- 3R-MoS2 (space group R3m), -1.5% biaxial strain in the (0001) plane: PBE+D3(BJ) out-of-plane strain ε$_⊥$ for the (0001) orientation 0.805 %
- Ta3TiSe8, sheet: GGA-PBEsol density of states N(E) averaged over approximately E$_F$ ± 0.2 eV 0.415 states/eV per atom
- La$_4$Pb$_3$ (space group I$\bar{4}$3d, #220): GGA-PBEsol E$_{form}$ -0.64 eV/atom [measured: formation enthalpy -489.1 kJ/mol (300 K, direct isoperibol calorimetry)]
- CuIn$_5$Se$_8$ (space group P$\bar{4}$2m, #111), +1% (001) biaxial strain: PET-OMAD-S (machine-learned potential) cell volume per atom 27.4 Å³/atom
- PtBiSb (space group R3, #146), -1.5% equibiaxial strain in (0001), other strain components zero: LAK theoretical bandgap energy 0.00 eV
- HAlO$_2$ (space group Pnnm, #58): PBE+D3(BJ) E$_{form}$ -2.35 eV/atom [measured: Al2O3(H2O) (boehmite, Cmcm): formation enthalpy -471 kcal/mol (298 K)]
- ordered W$_{0.5}$Mo$_{0.5}$S$_2$ (space group P$\bar{6}$m2, #187), -3% (0001) biaxial strain: optB88-vdW average electron effective mass 0.46 m₀
- HfVMoSi$_6$ (space group P2, #3): GGA-PBE mean Hf-site bond distance (CN = 10) 2.706 Å
- MgSn$_3$O$_4$ (space group Amm2, #38): DFT-LDA (remark: doubtful) m$_h$* (harmonic average over directions) 0.996 m₀
- HfVMoC$_2$ (space group R3m, #160): PET-OMAD-S (machine-learned potential) lowest optical phonon frequency at Γ (imaginary shown as negative) 99.20 1/cm
- MoAg (space group Cmme, #67): GGA-PBEsol density ρ 10.57 g/cm³, mean NN distance 2.675 Å, lattice parameter a 3.159 Å, unit-cell parameter b 4.407 Å, lattice parameter c 9.197 Å, mean Mo-site bond distance (CN = 14) 2.908 Å
- ordered Ge$_{0.25}$Si$_{0.75}$ (space group P2/m, #10): GGA-PBE (remark: without LO-TO splitting) ω$_{max}$(Γ) 486 1/cm [measured: Ge0.25Si0.75 (diamond-type random alloy, Fd-3m): highest zone-centre phonon 502 cm⁻¹ (film, 300 K, Raman scattering)]
- InSb (space group Pmmn, #59), -0.5% (100) biaxial strain: GGA-PBE density of states N(E) averaged over approximately E$_F$ ± 0.2 eV 0.617 states/eV per atom, Fermi-surface average of v$_F$ 7.896 10⁵ m/s, strain-induced change in total energy 0.260 meV per atom, avg. in-plane stress (+ = tension) -0.280 GPa
- Mg$_2$TiGeO$_6$ (space group R3, #146): GGA-PBE cell volume per atom 10.3 Å³/atom
- YHfRu2 (space group P4/mmm): PET-MAD-S 1.6 (machine-learned potential) (remark: without LO-TO splitting) ω$_{max}$(Γ) 210 1/cm
- AgCu$_2$Sn (space group Fm$\bar{3}$m, #225), +4.5% (111) biaxial strain: GGA-PBE (remark: doubtful) Fermi-surface average of v$_F$ 10.42 10⁵ m/s
- NaZnHBr2 (space group Pmmm), at 10 GPa: GGA-PBE average electron effective mass 0.60 m₀
- Ba2SrZr3O9 (space group P4/mmm): GGA-PBE elastic tensor component C$_{33}$ 297.1 GPa, elastic tensor component C$_{44}$ 78.20 GPa
- BiNbO$_4$ (space group Cmmm, #65): r²SCAN average electron effective mass 0.61 m₀
- ordered Ge$_{1.5}$Si$_{1.5}$N$_4$ (space group R$\bar{3}$m, #166): GGA-PBEsol lattice parameter a 5.633 Å, lattice parameter c 13.88 Å, density ρ 5.412 g/cm³, mean NN distance 1.884 Å, shortest center-to-vertex distance in the Ge coordination polyhedron 1.869 Å, longest Ge bond length in the first coordination shell 1.962 Å
- InAuO (space group Cmme, #67), 15 GPa: GGA-PBEsol lattice parameter a 7.236 Å, unit-cell parameter b 8.537 Å, lattice parameter c 3.019 Å, density ρ 11.68 g/cm³, mean NN distance 2.088 Å, mean Au-site bond distance (CN = 2) 2.022 Å
- NaF2, sheet: r²SCAN (remark: doubtful) WF 6.62 eV
- Al2O3 (space group R3m), +1.5% biaxial strain in the (0001) plane, other dimensions held: rigid-ion Morse (force field) strain-induced change in total energy 7.648 meV per atom, avg. in-plane stress (+ = tension) 8.971 GPa
- TiSnS$_4$ (space group P$\bar{3}$m1, #164), -1.6% (0001) biaxial strain: PBE+D3(BJ) lowest optical phonon frequency at Γ (imaginary shown as negative) 35.00 1/cm
- ZrO$_2$ (space group P4$_2$/nmc, #137), +1% (001) biaxial strain: GW (G0W0@PBE) theoretical bandgap energy 5.25 eV [measured: unstrained ZrO2 (tetragonal, P42/nmc): band gap 5.8 eV]
- MoReS$_2$Te$_2$ (space group Imm2, #44), +2% (010) biaxial strain: PET-MAD-S 1.6 (machine-learned potential) cell volume per atom 22.3 Å³/atom
- As2AlB3N6 (space group P3m1), at 1 GPa: GFN1-xTB (tight binding) density of states N(E) averaged over approximately E$_F$ ± 0.4 eV 0.221 states/eV per atom
- Ta$_2$NbN$_3$ (space group P$\bar{6}$m2, #187): PET-OMAD-S (machine-learned potential) bulk modulus 309 GPa
- ordered Hf$_{0.75}$Zr$_{0.25}$Se$_2$, ultrathin sheet, biaxial strain ε$_∥$ = +2.25%: PBE0@PBE theoretical smallest direct gap 2.371 eV
- Mo2S3Te (space group P-6m2), -1% biaxial strain in the (0001) plane: DFT-LDA cell volume per atom 18.4 Å³/atom
- LuScSi$_2$O$_7$ (space group C2, #5), -2.25% [100] uniaxial strain, lateral dimensions fixed: GGA-PBE σ (uniaxial, tension positive) -6.904 GPa
- Li$_8$SiO$_6$ (space group P6$_3$cm, #185): GGA-PBEsol lattice parameter a 5.399 Å, lattice parameter c 10.62 Å, density ρ 2.226 g/cm³, mean NN distance 1.841 Å [measured: a = 5.424, c = 10.626 Å (diffraction)]